First-principles data

| compound | symmetry | system | method | remark | result | observed |
|---|---|---|---|---|---|---|
| rhombohedral Au3GaAlSb5 | No. 160 | - | AM05 | doubtful: it includes the strain energy of another functional's geometry | formation energy 0.1 eV per atom | - |
| hexagonal ZrCu3 | No. 194 | - | r2SCAN-L | - | density of states within about 0.2 eV of the Fermi level 0.765 states/eV per atom | - |
| NaO | P63/mmc | - | PET-OMAD-S (machine-learned potential) | - | volume 12 Å³ per atom | NaO (P-62m): volume 12.48 Å³/atom (diffraction) |
| NiAs-type TiSe | - | -2% biaxial strain in the (11-20) plane | r²SCAN | - | strain normal to the (11-20) plane 2.224 % | - |